First-principles data

We ran DD-PBE0 on NaLiGeTeO$_{6}$ (R3) (using the NaLiTiTeO$_{6}$ cell parameters) and found that its calculated band gap E$_{g}$ is 6.04 eV.
When Nb2Mo3Se10 (Cm) (at 3 GPa) is calculated with GFN1-xTB (tight binding), the calculated band gap E$_{g}$ is 0.00 eV.
We ran MS-PBEl on Mn$_{2}$Pt$_{3}$Ni$_{3}$ (P1) (remark: doubtful) and found that its net magnetization is 0.00 Bohr magnetons per atom.
When V$_{2}$TeSe$_{6}$ (P$\bar{3}$1m) is calculated with rev-vdW-DF2, the calculated band gap E$_{g}$ is 0.00 eV.
When rutile VO$_{2}$ (P4$_{2}$/mnm) (ε_[110] = +1.2%, uniaxial) is calculated with r2SCAN, the cell volume per atom is 9.8 Å³ per atom. As measured, unstrained VO2 (P42/mnm) has a volume of 9.77 Å³/atom (diffraction).
We ran HLE17 on H$_{5}$NCl$_{2}$ (Imm2) (applied [010]–[001] shear of +3.6%) and found that its m$_{e}$* is 0.55 m₀.
We ran r2SCAN on Na$_{4}$LiI$_{5}$ (R$\bar{3}$m) (-1% biaxial strain parallel to (11$\bar{2}$0)) and found that its harmonic mean of the directional hole effective masses is 0.966 m₀, its energy relative to the unstrained structure is 0.694 meV per atom and its avg. in-plane stress (+ = tension) is -0.359 GPa.
We ran r2SCAN on PuPd$_{2}$Si$_{2}$ (I4/mmm) and found that its net magnetization is 0.00 Bohr magnetons per atom.
We ran rev-vdW-DF2 on TiMo$_{3}$SSe$_{7}$ (Pm) and found that its cell volume per atom is 20.4 Å³ per atom.
When BeTe (P$\bar{3}$m1) is calculated with r2SCAN+D3(BJ), the cell volume per atom is 23.4 Å³ per atom.
We ran SevenNet-l3i5 (machine-learned potential) on HfZr$_{2}$PdNi$_{3}$As$_{4}$ (Pm) and found that its shear modulus (VRH average) is 42.76 GPa, its E$_{Hill}$ is 115.6 GPa, its VRH Poisson's ratio is 0.352, its aggregate compressional wave velocity V$_{P}$ is 4.705 km/s, its v$_{t}$ (polycrystal) is 2.247 km/s and its Debye temperature from elastic constants is 293.7 K.
We ran rev-vdW-DF2 on Ta$_{2}$Te$_{3}$ (C2/m) (-0.5% biaxial strain parallel to (001)) and found that its cell volume per atom is 26.0 Å³ per atom. Experimentally, unstrained Ta2Te3 (C2/m) has a volume of 25.83 Å³/atom (diffraction).
We ran r2SCAN on Lu9ZnGa2 (Cmmm) and found that its calculated band gap E$_{g}$ is 0.00 eV.
We ran LDA on Mn$_{2}$GeCl$_{6}$ (C2/m) (up-down-up-down spin configuration) and found that its calculated band gap E$_{g}$ is 1.45 eV.
We ran HSE06 on GaAlSb$_{2}$ (Pmm2) and found that its E − E(P$\bar{4}$m2 order, 22% unlike pairs) is 0.951 meV per atom.
We ran r2SCAN on Fe$_{3}$Pd$_{5}$ (P4/mmm) (ε_[100] = -2.4%, uniaxial) and found that its N(E) within ~0.2 eV of E$_{F}$ is 0.569 states/eV per atom, its degree of spin polarisation around E$_{F}$ is -53.39 % and its highest spin magnetic moment among all atomic sites is 3.236 μB.